## trippkeite As2CuO4
MS2 results
a: 8.749 angstrom
unit cell dimension c: 5.515 angstrom
experimental value: a = 8.592, c = 5.573 Å (tetragonal trippkeite (schafarzikite type), crystal structure determination)

## SmCrO3 (Pnma)
rVV10 results
a: 5.603 angstrom
unit-cell parameter b: 7.714 angstrom
unit cell dimension c: 5.395 angstrom
experimental value: a = 5.482, b = 7.632, c = 5.363 Å (orthorhombic perovskite, Pnma setting, powder XRD, on the paper's own axes)

## K3SmAs2S8 (C2/c)
BEEF-vdW results
a: 10.628 angstrom
unit-cell parameter b: 19.273 angstrom
unit cell dimension c: 9.022 angstrom
beta: 117.13 deg

## 211 MAX phase AlCV2
rVV10 results
a: 2.913 angstrom
unit cell dimension c: 13.165 angstrom
experimental value: a = 2.91, c = 13.19 Å (MAX phase)

## anatase TiO2 (I41/amd)
RPBE results
a: 3.824 angstrom
unit cell dimension c: 9.803 angstrom
experimental value: a = 3.78, c = 9.52 Å (anatase)

## OS6Sn2Sr2Zn (#113)
B3LYP results
a: 9.852 angstrom
unit cell dimension c: 6.489 angstrom
experimental value: a = 9.664, c = 6.33 Å (tetragonal)

## AgK2S4V (#70)
PBEsol results
a: 5.686 angstrom
unit-cell parameter b: 12.841 angstrom
unit cell dimension c: 22.064 angstrom
experimental value: a = 5.807, b = 12.939, c = 22.296 Å (diffraction, on the paper's own axes)

## rutile F2Mg (#136)
r²SCAN+D3 results
a: 4.606 angstrom
unit cell dimension c: 3.038 angstrom
experimental value: a = 4.621, c = 3.05 Å (sellaite, rutile type, 291 K, X-ray diffraction)

## 1T-Se2Sn
PBE+D3 results
a: 3.840 angstrom
unit cell dimension c: 6.010 angstrom
experimental value: a = 3.83 Å (CdI2-type layered, single crystal, HRTEM)

## rocksalt SeYb (#225)
PBEsol results
a: 5.728 angstrom
experimental value: a = 5.933 Å (B1)

## brucite H2MgO2
r²SCANh results
a: 3.135 angstrom
unit cell dimension c: 4.676 angstrom
experimental value: a = 3.147, c = 4.769 Å (brucite)

## Na2ZnGe2Se6 (I4/mcm)
r²SCAN0 results
a: 7.858 angstrom
unit cell dimension c: 18.821 angstrom
experimental value: a = 7.757, c = 18.734 Å (293 K, diffraction)

## C2NiY (#38)
rev-vdW-DF2 results
a: 3.576 angstrom
unit-cell parameter b: 4.501 angstrom
unit cell dimension c: 5.991 angstrom
experimental value: a = 3.572, b = 4.507, c = 6.032 Å (single crystal, 320 K, single-crystal X-ray diffraction, on the paper's own axes)

## Cs2SnI6 (Fm-3m)
RPBE results
a: 12.720 angstrom
experimental value: a = 11.642 Å (cubic K2PtCl6 type, 300 K, powder XRD)

## CrP4 (#15)
SCAN results
a: 5.195 angstrom
unit-cell parameter b: 10.837 angstrom
unit cell dimension c: 6.138 angstrom
beta: 112.93 deg
experimental value: a = 5.192, b = 10.761, c = 5.77 Å (powder X-ray diffraction, on the paper's own axes)

## tetragonal AuCl3Cs perovskite
SCAN results
a: 7.456 angstrom
unit cell dimension c: 10.899 angstrom
experimental value: a = 7.495, c = 10.88 Å (tetragonal distorted perovskite, powder X-ray diffraction)

## CoO6Ta2 (#136)
r²SCAN+rVV10 results
a: 4.732 angstrom
unit cell dimension c: 9.103 angstrom
experimental value: a = 4.73, c = 9.16 Å (trirutile)

## NbSe3 (#11)
RPBE results
remark: it relaxed far from the starting structure
a: 12.447 angstrom
unit-cell parameter b: 3.538 angstrom
unit cell dimension c: 16.878 angstrom
beta: 115.40 deg

## gurimite (Ba3O8V2)
PBE+U results
a: 5.862 angstrom
unit cell dimension c: 21.393 angstrom
experimental value: a = 5.785, c = 21.317 Å (powder X-ray diffraction)

## Heusler Co2MnSn
r2SCAN results
a: 5.952 angstrom
experimental value: a = 6 Å (L21, 298 K)

## B8Cd12Ge17O58 (#81)
r²SCAN+D4 results
a: 14.926 angstrom
unit cell dimension c: 4.693 angstrom
experimental value: a = 14.928, c = 4.697 Å (293 K, diffraction)

## skutterudite RhSb3
r²SCAN-L results
a: 9.370 angstrom
experimental value: a = 9.232 Å (skutterudite, 298 K)

## BLi2Pt3 (#212)
AM05 results
a: 6.748 angstrom
experimental value: a = 6.755 Å (diffraction)

## spinel CdFe2O4 (#227)
HSEsol results
a: 8.635 angstrom
experimental value: a = 8.7 Å (spinel)